KSn2Se4 (Cm) / r²SCAN+rVV10 / density 4.33 g/cm³ / energy above competing phases 16 meV/atom / cohesive energy 3.35 eV/atom; vs expt.: KSn2Se4 (monoclinic): density 4.38 g/cm³ (single crystal, calculated from X-ray cell)
ErIrSn (P-62m) / r²SCAN, from the Fermi surface / mean plasma frequency 3.51 eV
ScPd5P (P4/mmm) / r2SCAN / density 9.40 g/cm³ / cohesive energy 4.79 eV/atom / states at Fermi level 0.246 per eV per atom
Na2MnCr2O6 (Cmcm), ion: Cu, by: interstitial, directions: 1 / r²SCAN+U (on a learned potential's structures, which DFT didn't relax again where its forces were small, with any size correction from that potential's own relaxations) / migration barrier for interstitial Cu along the easiest path 0.465 eV
B2 ZrOs, (211) surface / r2SCAN / surface energy 2.72 J/m2
m-Co4Al13 (C2/m), F_i center / r2SCAN / binding energy of one added F atom 2.73 eV / volume that one added F atom takes up 7.9 Å³ / change of the cell's net moment with one F atom added 0.00 μB
ZrTiPd (Amm2) / r²SCAN, with faces that a learned potential relaxed and DFT didn't / formation energy of a 5 nm particle, from slabs that a learned potential relaxed and DFT didn't -0.129 eV per atom
Nb5CuSn3 (P6_3/mcm), (10-10) surface / r2SCAN (remark: on (10−10), next to Nb) / barrier to splitting adsorbed H2O in r2SCAN 0.44 eV / energy of H2O's fragments side by side in r2SCAN -1.48 eV / transition-state energy for splitting H2O in r2SCAN -0.301 eV
Ta3V7Si6 (Cm) / PBEsol / shear modulus 118 GPa / Young's modulus 298 GPa
AgIn5Te8 (P-42m), neutral Te vacancy, Te-rich / r²SCAN+rVV10 / formation energy 1.55 eV
HfWRe (I4mm) / r2SCAN / volume 17.0 Å³/atom
La6BiS4 (Cmcm), (130) surface / r²SCAN+rVV10 / surface energy 0.83 J/m2
Nb10C7 (C2/m), (130) surface / r2SCAN / work function 3.20 eV
ScPdSn (Pnma) / r2SCAN / formation energy -0.85 eV/atom
pyrochlore Y2Ti2O7 (Fd-3m) / r²SCAN+rVV10 / shear modulus 112 GPa / Young's modulus 286 GPa
Sm2GeO2(BO3)2 (C2/c), (100) surface / r2SCAN / surface energy 0.62 J/m2
tungsten dinitride (P6_422), (10-10) surface / r2SCAN / ionization energy 6.32 eV
L12 Pt3Al / r2SCAN / net magnetic moment 0.00 μB/atom
NdCoGa (Pnma) / r2SCAN / formation energy -0.39 eV/atom
YInTe2 (R-3m) / r²SCAN+rVV10 / density 5.70 g/cm³ / energy above competing phases 17 meV/atom / cohesive energy 4.13 eV/atom
Ni7Cu3 (C2/m) / PBEsol / bulk modulus 212 GPa
Ga2Se5 (C2/m) / the study of doping limits (r²SCAN+rVV10, against HSE06's band edges) / n-type doping limit below the conduction-band bottom 0.81 eV / p-type doping limit above the valence-band top 0.32 eV
Nd2Ni2Al (Immm), (001) surface, no spin / r2SCAN / surface energy 1.04 J/m2
zirconium monotelluride (P-6m2) / r2SCAN / volume 24.3 Å³/atom; vs expt.: volume 23.68 Å³/atom (diffraction)
η-Ta2N3 (Pnma), F_i center / r2SCAN (remark: with one N atom pushed out of its site, with the framework broken) / binding energy of one added F atom 0.25 eV
LiInSiSe4 (I-4) / r²SCAN+rVV10 / net magnetic moment 0.00 μB/atom
Sr2MgP2 (Cmc2_1) / HSE06 / calculated band gap 1.98 eV
YAu (Cmcm) / r²SCAN+rVV10 / density 10.12 g/cm³ / energy above competing phases -88 meV/atom / cohesive energy 5.02 eV/atom / states at Fermi level 0.71 per eV per atom
Cu6MgO8 (Fm-3m), (111) surface / PET-MAD, on structures that it relaxed and DFT didn't (remark: on the second side of (111), next to Cu and O) / barrier to splitting gaseous H2 by a learned potential, which relaxed the structures 0.42 eV / barrier to splitting adsorbed H2 by a learned potential, which relaxed the structures 0.60 eV / transition-state energy for splitting H2 by a learned potential, which relaxed the structures 0.42 eV / energy of H2's fragments side by side by a learned potential, which relaxed the structures -0.35 eV
Th2C2Te (C2/m) / HSE06 / calculated band gap 0.00 eV
monoclinic HfO2 (P21/c), Ti on Hf's site / r²SCAN, against HSE06's band edges / defect's donor level, below the conduction-band bottom 5.20 eV / defect's acceptor level, above the valence-band top 3.93 eV / defect's deepest level, from the nearer band edge 1.76 eV / peak of the defect's emission 3.04 eV / defect's classical barrier to capture 2.57 eV
SmAg2Si2 (I4/mmm) / r2SCAN / density 7.47 g/cm³ / energy above competing phases -24 meV/atom / states at Fermi level 0.20 per eV per atom